When ordered AlAs0.5P0.5 [Imm2] is calculated with GGA-PBEsol (remark: doubtful), the Fermi velocity averaged over the Fermi surface is 9.110 10⁵ m/s. When Ga1 In1 N1 Sb1 [R3m] is calculated with revTPSS (remark: doubtful), the Fermi velocity averaged over the Fermi surface is 4.441 10⁵ m/s. When TaNbAsP [Imm2] (-0.75% biaxial strain in the (001) plane) is calculated with GGA-PBEsol, the Fermi velocity averaged over the Fermi surface is 3.319 10⁵ m/s. When Co1 Fe1 Ni1 Pt1 [Pmmm] is calculated with GGA-PBE, the Fermi velocity averaged over the Fermi surface is 3.385 10⁵ m/s, the spin polarization ratio near the Fermi energy is -55.25 % and the highest spin moment of any atom is 2.957 μB. When Ag3 In1 [P-3m1] (-1.2% biaxial strain in the (0001) plane) is calculated with DFT-LDA (remark: doubtful), the Fermi velocity averaged over the Fermi surface is 11.92 10⁵ m/s. We ran GGA-PBE on BaGe [Cmcm] (remark: doubtful) and found that its Fermi velocity averaged over the Fermi surface is 3.604 10⁵ m/s. We ran vdW-DF-cx on full-Heusler Co2FeAl (+1% uniaxial strain along [001]) and found that its Fermi velocity averaged over the Fermi surface is 5.970 10⁵ m/s and its highest spin moment of any atom is 2.782 μB. In experiments on CoFe0.5Al0.5 (Pm-3m), the ordered moment is 2.68 μB (film, 10 nm, for Fe, 300 K, XMCD sum rules). When Au1 Ga1 O2 [P3m1] (on the lattice of AgGaO2) is calculated with GGA-PBE, the Fermi velocity averaged over the Fermi surface is 1.311 10⁵ m/s. When Mo1 N2 Zr1 [P-6m2] (on the lattice of HfZrN2) is calculated with r²SCAN+SOC (remark: doubtful), the Fermi velocity averaged over the Fermi surface is 3.037 10⁵ m/s. When Mg2 Pd1 Zn1 [P4/mmm] is calculated with r²SCAN (remark: doubtful), the Fermi velocity averaged over the Fermi surface is 10.13 10⁵ m/s. When ordered In0.75Al0.25 [P-6m2] is calculated with LDA (VWN) (remark: doubtful), the Fermi velocity averaged over the Fermi surface is 9.679 10⁵ m/s. When antimony (Sb) [Pm-3m] (at 4 GPa) is calculated with GGA-PBE, the Fermi velocity averaged over the Fermi surface is 16.37 10⁵ m/s. When Ag1 Pt3 [Cmmm] is calculated with GGA-PBEsol (remark: doubtful), the Fermi velocity averaged over the Fermi surface is 4.577 10⁵ m/s. We ran GGA-PBEsol on WCoPtNi [Pmmm] (remark: doubtful) and found that its Fermi velocity averaged over the Fermi surface is 2.207 10⁵ m/s. When zirconium monobromide (ZrBr) [R-3m] is calculated with r²SCAN+rVV10, the Fermi velocity averaged over the Fermi surface is 1.864 10⁵ m/s. We ran LDA (VWN) on ordered Mg0.5Hg0.5Se [R-3m] and found that its Fermi velocity averaged over the Fermi surface is 3.577 10⁵ m/s. When Ir1 Li1 [P-6m2] is calculated with GGA-PBEsol, the Fermi velocity averaged over the Fermi surface is 4.380 10⁵ m/s, the Drude plasma energy ħω_p averaged over directions is 7.106 eV, the basal-plane Drude plasma energy ħω_p is 8.695 eV, the unscreened plasma frequency along c is 0.515 eV, the orientation-averaged ρλ product is 7.928 10⁻¹⁶ Ω m² and the in-plane ρ_0 × λ (⊥ c) is 5.301 10⁻¹⁶ Ω m². When AuZn3 [P-6m2] is calculated with AM05 (remark: doubtful), the Fermi velocity averaged over the Fermi surface is 11.43 10⁵ m/s. We ran GGA-PBEsol on PtNiO2 [R-3m] (remark: not the ground state; doubtful) and found that its Fermi velocity averaged over the Fermi surface is 3.581 10⁵ m/s. When Au1 Bi1 O2 [P4mm] is calculated with PBE+D4, the Fermi velocity averaged over the Fermi surface is 2.479 10⁵ m/s. When Fe3Ge [Fm-3m] is calculated with r²SCAN, the Fermi velocity averaged over the Fermi surface is 4.041 10⁵ m/s, the spin polarization ratio near the Fermi energy is -43.06 % and the highest spin moment of any atom is 2.617 μB. As measured, Fe3Ge (Pm-3m) has an ordered moment of 2.2 μB (for Fe, magnetization and Mossbauer spectroscopy). We ran GGA-PBEsol on L12 Ni3Fe [Pm-3m] (remark: doubtful) and found that its Fermi velocity averaged over the Fermi surface is 3.255 10⁵ m/s. When TiS2 [P-3m1] (+1.5% biaxial strain in the (0001) plane) is calculated with PBE+D3(BJ), the Fermi velocity averaged over the Fermi surface is 2.991 10⁵ m/s, the strain energy is 3.468 meV/atom and the average in-plane stress (tensile positive) is 2.489 GPa. When Mn2 Sn1 W1 [Fm-3m] is calculated with GGA-PBEsol, the Fermi velocity averaged over the Fermi surface is 2.803 10⁵ m/s.